Calculated properties

Crystal & Space group & Case & Functional & Remark & Result & measured \\
\hline
TiCO$_4$ & P6$_3$mc & - & HSE03 & - & calculated E$_g$^dir 4.918 eV & - \\
stage-2 lithiated graphite (LiC$_{12}$) & - & uniaxial [1-100] strain of -1.2% & PBE+D3(BJ) & - & a 4.253 Å; c 6.976 Å; ρ 2.280 g/cm3; average nearest-neighbor distance 1.489 Å; shortest Li nearest-neighbour distance 2.330 Å; maximum distance from Li to its first-shell neighbors 2.340 Å & unstrained LiC12 (P6/mmm): a = 4.288, c = 7.066 Å \\
copper gallium sulfide (CuGaS$_2$) & P3m1 & - & DFT (PBE) & - & average volume per atom 19.5 A^3/atom & CuGaS2 (I-42d): volume 18.72 Å³/atom (diffraction) \\
Sc$_2$InAlN$_4$ & R-3m & - & DFT (PBEsol) & - & average volume per atom 10.8 A^3/atom & - \\
KYAg10 & P6/mmm & -1.6% uniaxial strain along [1-100] & DFT (PBEsol) & - & a 5.473 Å; c 9.193 Å; ρ 8.303 g/cm3; average nearest-neighbor distance 2.819 Å; shortest K nearest-neighbour distance 3.146 Å; maximum distance from K to its first-shell neighbors 3.626 Å & - \\
α-KHF2 & I4/mcm & -0.75% uniaxial strain along [110] & HSE06+D3(BJ) & - & calculated electronic band gap 9.37 eV & - \\
WNi & P4/mmm & biaxially strained by +1.6% in the (001) plane & DFT (LDA) & - & D(E) averaged from about 0.2 eV below to about 0.2 eV above E$_F$ 0.830 states/eV per atom; Fermi velocity averaged over the Fermi surface 4.344 10⁵ m/s; direction-averaged in-plane stress σ$_{ip}$ (positive for tension) 7.927 GPa & - \\
SnSSe & P2/m & +3% axial strain along [001] at fixed cross-section & PBE+D3(BJ) & without LO-TO splitting & highest-frequency Γ mode without LO–TO splitting 294 cm⁻¹ & - \\
rutile (titanium dioxide) & - & - & DFT (PBEsol) & doubtful & static ε$_r$ 441.2 & static permittivity 100 (rutile, 298 K) \\
InGa3N2As2 & Pm & at 12 GPa & MS2 & - & D(E) averaged from about 0.2 eV below to about 0.2 eV above E$_F$ 0.100 states/eV per atom & - \\
SrMn$_2$As$_2$ & P-3m1 & - & LAK & - & maximum spin magnetic moment on a single atom 4.014 μB & ordered moment 3.6 μB (trigonal CaAl2Si2-type, for Mn, neutron diffraction) \\
InAlNSb & R3m & - & SevenNet-0 (machine-learned potential) & - & E$_f$ -0.02 eV atom⁻¹ & - \\
Na$_2$AgNbO$_4$ & P-6m2 & - & DFT (PBE) & - & E$_f$ -1.55 eV atom⁻¹ & - \\
BaPtPb & P-6m2 & - & PET-MAD-S 1.6 (machine-learned potential) & - & elastic stiffness coefficient c$_{44}$ 22.04 GPa; polycrystalline Poisson's ratio ν (Hill average) 0.387 & - \\
FeTaSe$_4$ & Cmmm & - & DFT (PBE) & not the ground state & ρ 7.134 g/cm3; average nearest-neighbor distance 2.444 Å; a 8.341 Å; b-axis length 8.646 Å; c 3.567 Å; Fe-site bond length averaged over the 6 nearest neighbours 2.415 Å & - \\
YAu$_2$Si$_2$ & I4/mmm & - & PET-OMAD-S (machine-learned potential) & - & E$_f$ -0.65 eV atom⁻¹ & - \\
B5P3As2 & R3m & -3% uniaxial strain along [0001] & DFT (PBEsol) & - & average volume per atom 12.1 A^3/atom & - \\
HfZrS$_2$Se$_2$ & P3m1 & biaxially strained by +2.4% in the (0001) plane & LDA+SOC & - & hole eff. mass (directional harmonic avg.) 0.436 m_e; strain energy 12.08 meV/atom; direction-averaged in-plane stress σ$_{ip}$ (positive for tension) 3.479 GPa & - \\
ScInSi2O7 & C2 & - & revPBE & - & calculated E$_g$^dir 3.617 eV & - \\
ruthenium dioxide (RuO$_2$) & P4$_2$/mnm & - & TPSS & - & D(E) averaged from about 0.2 eV below to about 0.2 eV above E$_F$ 0.509 states/eV per atom & - \\
4H-silicon carbide & - & P63mc configuration 2 prior to optimization & r²SCAN+D3(BJ) & - & average volume per atom 10.2 A^3/atom & SiC (R3m): volume 10.36 Å³/atom (diffraction) \\
LiIn$_5$Te$_8$ & C2 & - & DFT (PBEsol) & - & average volume per atom 34.1 A^3/atom & - \\
Ge$_3$Si$_3$N$_8$ & P-6 & biaxially strained by +3.6% in the (0001) plane & DFT (PBE) & - & a 8.170 Å; c 2.979 Å; ρ 3.995 g/cm3; average nearest-neighbor distance 1.807 Å; shortest N nearest-neighbour distance 1.779 Å; maximum distance from N to its first-shell neighbors 1.926 Å & - \\
gallium arsenide (GaAs) & - & biaxially strained by -3% in the (001) plane & DFT (PBEsol) & without LO-TO splitting & highest-frequency Γ mode without LO–TO splitting 277 cm⁻¹ & unstrained GaAs (F-43m): highest zone-centre phonon 267.5 cm⁻¹ (zone-centre TO phonon) \\
HfZrW$_2$Mo$_2$ & Imm2 & under 6 GPa & rev-vdW-DF2 & - & D(E) averaged from about 0.2 eV below to about 0.2 eV above E$_F$ 0.480 states/eV per atom & - \\
tetradymite-type Sb$_2$SeTe$_2$ & R-3m & - & PBE+D3(BJ) & - & E$_f$ -0.19 eV atom⁻¹ & - \\
Mg3ZnO4 & C2/m & - & DFT (PBEsol) & - & average volume per atom 9.4 A^3/atom & - \\
hafnium silicon selenide (HfSiSe) & P4/nmm & in the HfSiTe lattice & DFT (PBE) & - & D(E) averaged from about 0.2 eV below to about 0.2 eV above E$_F$ 0.159 states/eV per atom & - \\
Li$_2$HOI & Pnma & - & PBE+D3(BJ) & - & electron effective mass m* 0.39 m_e & - \\
Sc$_2$CS & P3m1 & - & PET-OMat-S (machine-learned potential) & - & average volume per atom 20.1 A^3/atom & - \\
Cr$_3$Fe$_3$GaBi & Pm & - & PET-OMat-S (machine-learned potential) & - & E$_f$ 0.33 eV atom⁻¹ & - \\
zinc sulfate (ZnSO$_4$) & F-43m & under 1.5 GPa & HSE06@PBE & - & calculated electronic band gap 6.40 eV & - \\